DFT results

With PBE+D3(BJ), we obtain for AlB2P2As (space group P3m1) (remark: doubtful: it includes the strain energy of another functional's geometry) a formation energy of -0.14 eV per atom.
With PET-OMat-S (machine-learned potential), we obtain for PtPdSi (space group F-43m) (remark: without LO-TO splitting) a highest zone-center phonon frequency of 309 cm⁻¹.
Calculations on the orthorhombic LiGaS2 (100) surface (16.4 Å film) with PBE0@PBE yield an electron affinity of 2.84 eV.
With PBE+D3, we obtain for GeSiO4 (space group C2221) (remark: doubtful: it includes the strain energy of another functional's geometry) a formation energy of -2.01 eV per atom.
With DFT-PBEsol, we obtain for P substituting for O (next to 1 Ti and 2 Zr) in ZrTiO4 (space group Pmc21) (1 in 16) a lattice constant a of 3.811 Å, a lattice constant b of 9.502 Å, a lattice constant c of 5.959 Å, a mean distance from the doped site to its 3 nearest neighbours of 2.667 Å and a change in volume per atom of -2.309 %.
With PBE+D3(BJ), we obtain for neutral antisite silicon on the carbon sublattice in 2H-SiC (36-atom cell) a calculated widest gap near the Fermi level of 1.625 eV and a calculated gap between filled and empty levels of 1.625 eV. Experiment gives undoped SiC (P63mc) a band gap of 3.33 eV (optical).
Calculations on FeSb (space group P6_3/mmc) with DFT-PBEsol yield a volume of 16.7 Å³ per atom.
Calculations on the Cu2Sb-type MnAlGe (001) surface (space group P4/nmm) (11.7 Å film) with DFT (LDA) (remark: doubtful: it includes the strain energy of another functional's geometry) yield a surface energy of 1.67 J/m².
With DFT-PBE, we obtain for RhCo3 (space group P-6m2) a density of states within about 0.4 eV of the Fermi level of 1.044 states/eV per atom, a spin polarisation near the Fermi level of -32.52 % and a largest spin moment on one atom of 1.826 μB.
Calculations on the (11-20) surface of PbCdSSe (space group R3m) (4.1 Å film) with HSE06@PBE yield an electron affinity of 3.01 eV.
Calculations on ordered In0.6Ga0.4Sb (space group C2) with DFT-PBE (remark: doubtful: it includes the strain energy of another functional's geometry) yield a formation energy of -0.12 eV per atom.
With DFT-PBE, we obtain for B2 MnZn (space group Pm-3m) a density of states within about 0.4 eV of the Fermi level of 0.596 states/eV per atom and a largest spin moment on one atom of 3.338 μB. Experiment gives Mn0.50Zn0.50 (alloy, β1, CsCl type, Pm-3m) an ordered moment of 3.4 μB (for Mn, canted, total Mn moment, neutron diffraction).
With DFT-PBE, we obtain for zinc on the aluminum site in ordered CuIn0.5Al0.5O2 (space group P-3m1) (1 in 4) a lattice constant a of 3.145 Å, a lattice constant c of 11.59 Å, a mean distance from the doped site to its 6 nearest neighbours of 2.166 Å and a change in volume per atom of 2.203 %.
Calculations on cadmium on the indium site (site 6 of 6) in In3As2Sb (space group P1) (1 in 12) with DFT-r2SCAN yield a substitution energy of 0.77 eV.
Calculations on the PtSn4 (001) surface (space group Ccce) (6.4 Å film) with DFT-PBEsol yield a density of states within about 0.2 eV of the Fermi level of 0.461 states/eV per atom.
Calculations on In2Ga3AlAs3P3 (space group Cm) with MACE-MPA-0 (machine-learned potential) yield a bulk modulus of 69 GPa.
Calculations on TaW2Mo2C5 (space group P3m1) with DFT-PBE yield a density of states within about 0.4 eV of the Fermi level of 0.296 states/eV per atom.
With rev-vdW-DF2, we obtain for the (11-20) surface of Li2Mg4CoAu (space group R-3m) (11.3 Å film) a work function of 3.99 eV.
With DFT-HSE06, we obtain for the (11-20) surface of Zn4S3Se (space group P3m1) (9.6 Å film) an ionization potential of 6.57 eV.
With PBEsol+D3(BJ), we obtain for a sheet of Ga8Se5Te3 a calculated band gap of 1.66 eV.
Calculations on Cu3Au-type TiZn3 with DFT-PBEsol yield a density of states within about 0.4 eV of the Fermi level of 0.694 states/eV per atom.
Calculations on TiTaRu4Al2 (space group R-3m) with PET-OMAD-S (machine-learned potential) yield a shear modulus (Hill average) of 113.9 GPa, a Young's modulus (Hill average) of 291.0 GPa, an elastic constant C11 of 368.6 GPa, an elastic constant C12 of 141.3 GPa, an elastic constant C13 of 144.8 GPa and an elastic constant C33 of 364.8 GPa.
With AM05, we obtain for delta-AuSn a density of states within about 0.4 eV of the Fermi level of 0.337 states/eV per atom.
With DFT-PBE, we obtain for antimony on the sulfur site in GeS (space group R3m) (under -3% of biaxial strain in the (0001) plane, 12.5% Sb) a lattice constant a of 3.684 Å, a mean distance from the doped site to its 3 nearest neighbours of 2.726 Å and a change in volume per atom of 6.249 %.
Calculations on NdYTa2O8 (space group P2) with r2SCANh yield a calculated band gap of 4.34 eV.
Calculations on the Ru2CoNi3Al6 (010) surface (space group Cmmm) (12.5 Å film) with DFT-PBE yield a density of states within about 0.2 eV of the Fermi level of 0.449 states/eV per atom.
Calculations on the SrScSi4 (100) surface (space group I-4m2) (6.3 Å film) with PET-OMat-S (machine-learned potential) yield a surface energy of 0.65 J/m².
Calculations on TaSi (space group Fm-3m) with PET-OMat-S (machine-learned potential) yield a volume of 17.1 Å³ per atom.
Calculations on neutral antisite copper on the sulfur sublattice in lautite (CuAsS) (24-atom cell, from the pure elements) with DFT-r2SCAN yield a formation energy of 2.84 eV.
Calculations on iron on the gallium site (site 4 of 4) in ordered GaTe0.75S0.25 (space group P1) (1 in 16) with DFT (LDA) (remark: doubtful: it includes the strain energy of another functional's geometry) yield a substitution energy of 2.38 eV.
Calculations on the w-AlN (11-20) surface (6.3 Å film) with SCAN (remark: doubtful: it includes the strain energy of another functional's geometry) yield a surface energy of 2.47 J/m².
Calculations on the ZrSe2 (100) surface (space group P2_1/c) (12.8 Å film) with DFT-PBEsol yield an electron affinity of 5.22 eV. In experiments on ZrSe2 (P-3m1), the electron affinity is 5.02 eV ((001) face, photoemission threshold minus known band gap).